DFT results

Calculations on cubic CsPbBr3 (Pm-3m) (+5.4% shear strain between [110] and [001]) with PBE+D3 (remark: without LO-TO splitting) yield an ω$_{max}$(Γ) of 100 1/cm.

With DFT-PBEsol, we obtain for TiPdAgIn (F-43m, no. 216) (P = 4 GPa) (remark: without LO-TO splitting) an ω$_{max}$(Γ) of 198 1/cm.

In experiments on unstrained CaF2 (fluorite, Fm-3m), the highest zone-centre phonon is 320 cm⁻¹ (Raman spectroscopy). With DFT-PBEsol, we obtain for CaF$_{2}$ (Fm-3m, no. 225) ([001]–[110] shear strain: +2.25%) (remark: without LO-TO splitting) an ω$_{max}$(Γ) of 322 1/cm.

Experimentally, MoSSe (P3m1) has a highest zone-centre phonon of 442 cm⁻¹ (film, 1 layer, 10 K, Raman). Calculations on 3R-MoSSe (R3m) (+3% uniaxial strain along [11-20], other dimensions held) with PBE+D3(BJ) (remark: without LO-TO splitting) yield an ω$_{max}$(Γ) of 430 1/cm.

As measured, CuGaO2 (rhombohedral delafossite, R-3m) has a highest zone-centre phonon of 729 cm⁻¹ (Raman spectroscopy). Calculations on CuGaO$_{2}$ (P3m1, no. 156) with DFT-PBE (remark: without LO-TO splitting) yield an ω$_{max}$(Γ) of 540 1/cm.

Calculations on TiCuAl$_{2}$ (Imm2, no. 44) with PET-OMat-S (machine-learned potential) (remark: without LO-TO splitting) yield an ω$_{max}$(Γ) of 375 1/cm.

In the lab, LiCl (Fm-3m) shows a highest zone-centre phonon of 201 cm⁻¹ (film, far-infrared transmission). Calculations on rock-salt LiCl (Fm-3m, no. 225) with DFT (r2SCAN) (remark: without LO-TO splitting) yield an ω$_{max}$(Γ) of 193 1/cm.

Calculations on a 2D sheet of WSSe with PET-OMAD-S (machine-learned potential) (remark: without LO-TO splitting) yield an ω$_{max}$(Γ) of 415 1/cm.

Experiment gives MoS2 (P63/mmc) at ambient pressure a highest zone-centre phonon of 470 cm⁻¹ (300 K, infrared reflectivity). With MACE-MPA-0+D3(BJ) (machine-learned potential), we obtain for 3R-MoS$_{2}$ (R3m, no. 160) (P = 0.5 GPa) (remark: without LO-TO splitting) an ω$_{max}$(Γ) of 491 1/cm.

Experimentally, InSb (F-43m) has a highest zone-centre phonon of 179.5 cm⁻¹ (300 K, THz-TDS and far-FTIR reflectivity). Calculations on InSb (P4/mmm, no. 123) with PET-OMat-S (machine-learned potential) (remark: without LO-TO splitting) yield an ω$_{max}$(Γ) of 108 1/cm.

When GaAs (P63mc) is measured, the highest zone-centre phonon is 267 cm⁻¹ (nanostructure, Raman scattering at room temperature). With DFT-PBE, we obtain for 2H-GaAs (remark: without LO-TO splitting) an ω$_{max}$(Γ) of 258 1/cm.

Calculations on delafossite CuRhO2 (R-3m) (+1.2% biaxial strain in the (0001) plane) with DFT-PBE (remark: without LO-TO splitting) yield an ω$_{max}$(Γ) of 659 1/cm.

With SCAN, we obtain for a 2D sheet of CdI$_{2}$ (remark: without LO-TO splitting) an ω$_{max}$(Γ) of 125 1/cm.

Calculations on NaPb (P4/mmm, no. 123) with DFT-PBEsol (remark: without LO-TO splitting) yield an ω$_{max}$(Γ) of 160 1/cm.

Calculations on Nb2WHfO8 (Pmmm) with MACE-MPA-0 (machine-learned potential) (remark: doubtful: it relaxed to a cell whose proportions differ from the given one's by over 8%; without LO-TO splitting) yield an ω$_{max}$(Γ) of 626 1/cm.

With DFT (LDA), we obtain for Tl$_{2}$ClBr (P4mm, no. 99) (remark: without LO-TO splitting) an ω$_{max}$(Γ) of 178 1/cm.

With MACE-MPA-0 (machine-learned potential), we obtain for CoAgAl$_{2}$ (P4mm, no. 99) (remark: without LO-TO splitting) an ω$_{max}$(Γ) of 294 1/cm.

With PET-MAD-S 1.6 (machine-learned potential), we obtain for Pb2MgS3 (P-3m1) (remark: without LO-TO splitting) an ω$_{max}$(Γ) of 316 1/cm.

Calculations on InGaPAs (P-4m2, no. 115) (biaxially strained by -3.6% in the (110) plane, cell otherwise fixed) with GFN1-xTB (tight binding) (remark: without LO-TO splitting) yield an ω$_{max}$(Γ) of 400 1/cm.

With DFT (r2SCAN), we obtain for SnGeSi$_{6}$ (R3m, no. 160) ((0001) plane strained biaxially by +3.6%) (remark: without LO-TO splitting) an ω$_{max}$(Γ) of 468 1/cm.

Calculations on MgZnTe2 (Pmc21) with DFT-PBE (remark: without LO-TO splitting) yield an ω$_{max}$(Γ) of 250 1/cm.

Calculations on L21-TiNi$_{2}$Al with EAM (force field) (remark: without LO-TO splitting) yield an ω$_{max}$(Γ) of 261 1/cm.

When GaP (F-43m) is measured, the highest zone-centre phonon is 367 cm⁻¹ (zinc blende, Raman spectroscopy). With DFT (r2SCAN), we obtain for GaP (remark: without LO-TO splitting) an ω$_{max}$(Γ) of 360 1/cm.

Calculations on delafossite ScCuO$_{2}$ (R-3m, no. 166) ([11-20]–[1-100] shear strain: +1.5%) with DFT-PBEsol (remark: without LO-TO splitting) yield an ω$_{max}$(Γ) of 693 1/cm.

With DFT-PBEsol, we obtain for In$_{3}$PAs$_{2}$ (Imm2, no. 44) (remark: without LO-TO splitting) an ω$_{max}$(Γ) of 306 1/cm.

Calculations on a 2D sheet of GaHO$_{2}$ (using the AuHO$_{2}$ cell parameters) with PW91 (remark: without LO-TO splitting) yield an ω$_{max}$(Γ) of 1361 1/cm.

With GFN1-xTB (tight binding), we obtain for Al$_{2}$PAs (P3m1, no. 156) ((0001) plane strained biaxially by +3%) (remark: without LO-TO splitting) an ω$_{max}$(Γ) of 376 1/cm.

With SevenNet-0 (machine-learned potential), we obtain for Sc$_{2}$Ga$_{2}$SiO$_{8}$ (C2/m, no. 12) (remark: without LO-TO splitting) an ω$_{max}$(Γ) of 856 1/cm.

With DFT-PBEsol, we obtain for GaAl$_{2}$Sb$_{3}$ (P3m1, no. 156) ((10-10) plane strained biaxially by +1.6%) (remark: without LO-TO splitting) an ω$_{max}$(Γ) of 313 1/cm.

Calculations on In2PAs (P-4m2) (-1% uniaxial strain along [001]) with DFT (LDA) (remark: without LO-TO splitting) yield an ω$_{max}$(Γ) of 307 1/cm.

Calculations on PbZrO3 (P4mm) with DFT (LDA) (remark: without LO-TO splitting) yield an ω$_{max}$(Γ) of 579 1/cm.

With DFT-PBEsol, we obtain for Sc$_{2}$InAlO$_{6}$ (P-6m2, no. 187) (remark: without LO-TO splitting) an ω$_{max}$(Γ) of 773 1/cm.